Calculated properties

crystal & symmetry & case & experiment & method & remark & result \\
\hline
Cu$_2$TlAlSe$_4$ & I$\bar{4}$ & - & - & HSE06 & - & hole effective mass (harmonic mean over directions) 0.232 m0 \\
ZnBi$_2$SnO$_6$ & R3 & - & - & r2SCAN & - & electron band mass 0.84 m0 \\
Mo$_2$IrZn & P4/mmm & - & - & r2SCAN & - & V/N 14.6 Å3/atom \\
Ti$_2$ZnAl & I4/mmm & - & - & LDA & - & V/N 14.7 Å3/atom \\
rock salt quicklime & - & - & volume 13.92 Å³/atom (298 K, diffraction) & rigid-ion Morse (force field) & - & V/N 13.6 Å3/atom \\
GaAl2As2Sb & Imm2 & +3.6% biaxial strain in the (010) plane, other dimensions held & - & r2SCAN+D4 & - & strain energy per atom 31.27 meV atom⁻¹; average of the two in-plane principal stresses (tension taken as positive) 5.268 GPa \\
ordered Cd$_{0.4}$Zn$_{0.6}$Se & R3m & - & - & DD-r2SCANH+SOC & - & calculated E$_{gap}$ 1.98 eV \\
tetragonal potassium niobium oxide & - & - & KNbO3 (orthorhombic perovskite, Amm2): formation enthalpy -1336 kJ/mol (powder, 298 K, oxide melt solution calorimetry with thermochemical cycle) & MACE-MPA-0 (machine-learned potential) & - & E$_{form}$ -2.60 eV/atom \\
W$_5$Ag & Cmmm & under biaxial strain of -2% in the (001) plane & - & HSE06 & - & V/N 15.7 Å3/atom \\
Cs$_2$BiOF$_5$ & I4mm & - & - & evGW0@r2SCAN & - & calculated lowest direct bandgap 5.605 eV \\
ordered Cs$_2$AuSb$_{0.5}$P$_{0.5}$ & Amm2 & - & - & HSE06 & - & calculated E$_{gap}$ 1.58 eV \\
ordered Ga$_{0.5}$In$_{0.5}$S & R3m & - & - & PBEsol & doubtful & electron band mass 0.37 m0 \\
CaScGe2 & Amm2 & - & - & PBEsol & - & E$_{form}$ -0.72 eV/atom \\
ordered NaHgTe$_{0.5}$Se$_{0.5}$ & C2/m & - & - & DSH+SOC & - & calculated lowest direct bandgap 2.073 eV \\
CdGaAsS & R3m & - & - & PET-MAD-S 1.6 (machine-learned potential) & without LO-TO splitting & highest Γ-point phonon frequency 301 cm^-1 \\
CaCuO$_2$ & P4/mmm & - & - & MS2 & - & density of electronic states g(E) within roughly 0.2 eV on either side of the Fermi level 0.172 states/eV per atom; avg. Fermi velocity v$_F$ 6.861 10⁵ m/s \\
YZrB$_4$ & P6/mmm & 1/1 superlattice & - & TM & - & E$_{form}$ -0.88 eV/atom \\
ZnAlBO$_4$ & I$\bar{4}$ & under biaxial strain of -0.8% in the (001) plane & - & HSE06+BSE & - & electron–hole binding energy of the lowest direct excitonic state 0.594 eV; lowest optically allowed excitonic transition energy 5.862 eV; n at 589 nm including e–h interaction 1.775 \\
Cu$_2$InO$_4$ & I4$_1$/a & - & - & PBEsol & doubtful & min. optical phonon freq. at Γ (imag. as negative) 122.7 cm^-1 \\
TaVIr$_6$Al$_4$ & I4/mmm & +2.4% [001] uniaxial strain & - & r2SCAN & without LO-TO splitting & highest Γ-point phonon frequency 389 cm^-1 \\
ScV3Ru4 & P4/mmm & - & - & AM05 & - & density of electronic states g(E) within roughly 0.2 eV on either side of the Fermi level 1.138 states/eV per atom \\
ZrCuAl$_2$ & P4/mmm & - & - & LDA+SOC & - & density of electronic states g(E) within roughly 0.2 eV on either side of the Fermi level 0.399 states/eV per atom \\
SnTiO3 & P21/m & +1.2% biaxial strain in the (010) plane & - & r2SCAN+rVV10 & - & first-shell Sn bond distance (max.) 2.239 Å; ε$_{zz}$ (z normal to the (010) plane) -0.546 % \\
Y$_2$ZnIn & Amm2 & - & - & rev-vdW-DF2 & - & density of electronic states g(E) within roughly 0.2 eV on either side of the Fermi level 1.064 states/eV per atom; avg. Fermi velocity v$_F$ 2.659 10⁵ m/s \\
NS$_2$O & P$\bar{1}$ & - & - & M08-SO & - & calculated lowest direct bandgap 6.024 eV \\
Sc$_2$InAl$_3$N$_6$ & P3m1 & - & - & PET-MAD-S 1.6 (machine-learned potential) & - & stiffness matrix element C44 141.5 GPa; Hill-averaged Poisson ratio 0.224; polycrystalline longitudinal sound velocity 9.156 km s⁻¹; transverse acoustic velocity v$_T$ in polycrystalline form 5.462 km s⁻¹; elastic-constant Debye temperature T$_D$ 836.1 K \\
Rb4HCl3 & Cmmm & - & - & PBEsol & - & mean electronic dielectric constant ε$_∞$ 2.498; long-wavelength refractive index n$_∞$ averaged over polarisation directions 1.580 \\
Ga3Al3Sb4As2 & P3m1 & - & - & r2SCAN & - & V/N 26.9 Å3/atom \\
HfCd & P4/nmm & - & - & r2SCAN & - & length of lattice vector a 3.044 Å; c 9.209 Å; volumetric mass density 11.32 g/cc; average nearest-neighbour interatomic distance 3.044 Å \\
InCdBiBr4Cl2 & C2 & - & - & rev-vdW-DF2 & doubtful: it includes the strain energy of another functional's geometry & E$_{form}$ -1.02 eV/atom \\
ordered CaSe$_{0.8}$Te$_{0.2}$ & I4/m & under biaxial strain of -3% in the (001) plane & - & r2SCAN+D3(BJ)-ATM & - & min. optical phonon freq. at Γ (imag. as negative) 74.95 cm^-1; mean electronic dielectric constant ε$_∞$ 5.439; long-wavelength refractive index n$_∞$ averaged over polarisation directions 2.332; birefringence (n$_e$ − n$_o$) -0.024 \\
ordered Mg$_{0.5}$Cd$_{0.5}$Se$_{0.5}$S$_{0.5}$ & Pmm2 & under biaxial strain of -0.75% in the (001) plane & - & HSE06 & - & first-shell Se bond distance (max.) 2.801 Å; ε$_{zz}$ (z normal to the (001) plane) 0.561 % \\